Q: What does DFT (LDA) give for MgRuCo2C in P4/mmm (-1.5% biaxial strain parallel to (001))?
A: The electronic density of states near the Fermi level (within about 0.2 eV) is 0.917 states/eV per atom, the highest spin moment of any atom is 0.000 Bohr magnetons, the energy relative to the unstrained structure is 8.504 meV atom⁻¹ and the avg. in-plane stress (+ = tension) is -8.818 GPa.

Q: What does AM05 give for ordered Sn1.5Si0.5C in P1 (P = 5 GPa)?
A: The electronic density of states near the Fermi level (within about 0.2 eV) is 0.146 states/eV per atom.

Q: What does AM05 give for LaNiGeN in P4/nmm?
A: The electronic density of states near the Fermi level (within about 0.2 eV) is 0.506 states/eV per atom.

Task: estimate the GAM result for CsRbIrCl4Br2 in I-4m2 (+1.2% biaxial strain parallel to (001)) (remark: doubtful: the average over energy may be far from the value at the Fermi level itself, and can even change the other way).
Answer: electronic density of states near the Fermi level (within about 0.2 eV) 0.755 states/eV per atom

Task: estimate the DFT (LDA) result for L10 VPt.
Answer: electronic density of states near the Fermi level (within about 0.2 eV) 0.694 states/eV per atom and Fermi velocity averaged over the Fermi surface 4.615 10⁵ m/s

Task: estimate the DFT-PBEsol result for NbMoCr2N2 in P4mm (biaxially strained by -1.5% in the (001) plane, cell otherwise fixed).
Answer: electronic density of states near the Fermi level (within about 0.2 eV) 0.390 states/eV per atom, energy relative to the unstrained structure 13.84 meV atom⁻¹ and avg. in-plane stress (+ = tension) -13.92 GPa

Q: What does SCAN+rVV10 give for Ta4N5 in I4/m (-3% uniaxial deformation along [100])?
A: The electronic density of states near the Fermi level (within about 0.2 eV) is 0.155 states/eV per atom.

Q: What does DFT-r2SCAN give for Pd6SbTe2 in I4mm (-0.5% biaxial strain parallel to (001))?
A: The electronic density of states near the Fermi level (within about 0.2 eV) is 0.508 states/eV per atom, the energy relative to the unstrained structure is 0.443 meV atom⁻¹ and the avg. in-plane stress (+ = tension) is -0.494 GPa.

Task: estimate the OFR2 result for Nb2Al in I4/mmm.
Answer: electronic density of states near the Fermi level (within about 0.2 eV) 1.047 states/eV per atom and Fermi velocity averaged over the Fermi surface 2.757 10⁵ m/s

Task: estimate the DFT-HSE06 result for MnVSe3 in P2_1/m.
Answer: electronic density of states near the Fermi level (within about 0.2 eV) 0.095 states/eV per atom and highest spin moment of any atom 4.021 Bohr magnetons

Task: estimate the WC result for FeCoAl2 in P4/mmm.
Answer: electronic density of states near the Fermi level (within about 0.2 eV) 0.736 states/eV per atom, Fermi velocity averaged over the Fermi surface 2.876 10⁵ m/s, spin polarization near E_F -56.09 % and highest spin moment of any atom 0.546 Bohr magnetons

Q: What does DFT-HSE06 give for Sc2Pd2Pb in P4/mbm (+1.5% biaxial strain parallel to (110))?
A: The electronic density of states near the Fermi level (within about 0.2 eV) is 0.402 states/eV per atom and the avg. in-plane stress (+ = tension) is 2.119 GPa.

Task: estimate the DFT (LDA) result for SrAuO2 in P4/mmm.
Answer: electronic density of states near the Fermi level (within about 0.2 eV) 0.121 states/eV per atom

Task: estimate the r2SCAN+rVV10 result for C11b Cr2Al in I4/mmm (+1.5% strain along the [001] axis, no transverse cell relaxation).
Answer: electronic density of states near the Fermi level (within about 0.2 eV) 0.770 states/eV per atom, Fermi velocity averaged over the Fermi surface 3.083 10⁵ m/s, energy relative to the unstrained structure 2.436 meV atom⁻¹ and uniaxial tensile stress (negative in compression) 4.475 GPa

Q: What does optB88-vdW give for MoPt2 in Immm (biaxially strained by +2% in the (010) plane, cell otherwise fixed)?
A: The electronic density of states near the Fermi level (within about 0.2 eV) is 0.654 states/eV per atom and the Fermi velocity averaged over the Fermi surface is 4.982 10⁵ m/s.

Q: What does DFT-PBEsol give for Y2FeCo3 in R-3m?
A: The electronic density of states near the Fermi level (within about 0.2 eV) is 1.083 states/eV per atom, the spin polarization near E_F is -37.83 %, the highest spin moment of any atom is 2.172 Bohr magnetons, the magnetocrystalline anisotropy energy (positive for an easy axis) is -0.116 meV atom⁻¹, the K_MCA (> 0 for an easy axis) is -1.257 MJ/m³ and the μ_orb of the most magnetic element is 0.052 Bohr magnetons.

Q: What does r2SCAN+D3(BJ)-ATM+SOC give for Zr5W2 in R-3m (remark: doubtful: the cells may differ in a second way, such as a distortion that only some of them made, so their differences needn't come from the stated change)?
A: The electronic density of states near the Fermi level (within about 0.2 eV) is 1.142 states/eV per atom.

Task: estimate the DFT-r2SCAN result for Mg3Sn5 in Pmmm (same cell size and shape as In3Sn5) (remark: doubtful).
Answer: electronic density of states near the Fermi level (within about 0.2 eV) 0.421 states/eV per atom

Task: estimate the r2SCAN+rVV10 result for Fe2Sb3 in R-3c (biaxially strained by +1.5% in the (0001) plane, cell otherwise fixed).
Answer: electronic density of states near the Fermi level (within about 0.2 eV) 0.656 states/eV per atom, spin polarization near E_F -27.83 % and highest spin moment of any atom 2.567 Bohr magnetons

Q: What does AM05 give for Zr3Ni in Pm-3n?
A: The electronic density of states near the Fermi level (within about 0.2 eV) is 1.299 states/eV per atom.

Task: estimate the DFT-r2SCAN result for CoPt3Al2 in P4mm.
Answer: electronic density of states near the Fermi level (within about 0.2 eV) 0.436 states/eV per atom

Q: What does DFT-PBEsol give for AuPd2In2 in I4mm (same cell size and shape as AuCu2In2)?
A: The electronic density of states near the Fermi level (within about 0.2 eV) is 0.419 states/eV per atom.

Q: What does DFT (LDA) give for Cs2TaCl6 in P-3m1?
A: The electronic density of states near the Fermi level (within about 0.2 eV) is 0.945 states/eV per atom.

Task: estimate the DFT-r2SCAN result for LuGa2Al2 in I4/mmm.
Answer: electronic density of states near the Fermi level (within about 0.2 eV) 0.375 states/eV per atom

Task: estimate the DFT-PBEsol result for Ti3Sn in Pmmn (+1% uniaxial strain along [001]).
Answer: electronic density of states near the Fermi level (within about 0.2 eV) 1.098 states/eV per atom, energy relative to the unstrained structure 0.787 meV atom⁻¹ and uniaxial tensile stress (negative in compression) 1.672 GPa

Task: estimate the DFT-HSE06 result for cubic perovskite strontium ferrate(IV) in Pm-3m (+2% biaxial strain parallel to (111)).
Answer: electronic density of states near the Fermi level (within about 0.2 eV) 0.069 states/eV per atom, spin polarization near E_F 100 % and highest spin moment of any atom 3.720 Bohr magnetons
As measured, unstrained SrFeO3 (cubic perovskite, Pm-3m) has an ordered moment of 2.96 μB (single crystal, for Fe, 2 K, single-crystal neutron diffraction).

Q: What does DFT-r2SCAN give for CoAu2AgIn in P3m1?
A: The electronic density of states near the Fermi level (within about 0.2 eV) is 0.803 states/eV per atom, the spin polarization near E_F is -63.54 % and the highest spin moment of any atom is 1.772 Bohr magnetons.

Task: estimate the LAK result for hafnium monosilicide (HfSi) in Cmmm.
Answer: electronic density of states near the Fermi level (within about 0.2 eV) 0.422 states/eV per atom and Fermi velocity averaged over the Fermi surface 5.696 10⁵ m/s

Q: What does r2SCAN+D3(BJ) give for In3Te4 in R-3m (-0.8% uniaxial strain along [1-100])?
A: The electronic density of states near the Fermi level (within about 0.2 eV) is 0.192 states/eV per atom, the energy relative to the unstrained structure is 0.376 meV atom⁻¹ and the uniaxial tensile stress (negative in compression) is -0.505 GPa.

Task: estimate the AM05 result for Ti4Nb5 in P-3m1.
Answer: electronic density of states near the Fermi level (within about 0.2 eV) 1.900 states/eV per atom

Q: What does DFT (LDA) give for Ti5Pt4Au in P4/mmm?
A: The electronic density of states near the Fermi level (within about 0.2 eV) is 1.141 states/eV per atom.

Q: What does MS-PBEl give for WMo3VC5 in Amm2?
A: The electronic density of states near the Fermi level (within about 0.2 eV) is 0.383 states/eV per atom.